{"formula": "B3Si", "sg": "Imma", "xc": "evGW0@r2SCAN", "calculated largest gap near EF [eV]": 2.166, "calculated HOMO-LUMO gap [eV]": 2.166, "measured": "band gap 2.0 eV (diffuse reflectance)"}
{"formula": "LuNbO4", "sg": "C2/m", "xc": "hybrid DFT (HSE06)", "shortest interatomic contact [Å]": 1.796}
{"formula": "tetragonal Nb₂Pt₉Al", "sg": "#123", "case": "Zn atom occupying a Pt lattice site (site 3 of 4), 1 in every 18 substituted", "xc": "hybrid DFT (HSE06)", "substitutional energy [eV]": 1.28}
{"formula": "tetragonal BaIrRhSi₂", "sg": "#119", "case": "(100) face, d_slab = 8.2 Å", "xc": "DFT (PBEsol)", "calculated electronic band gap [eV]": 0.00}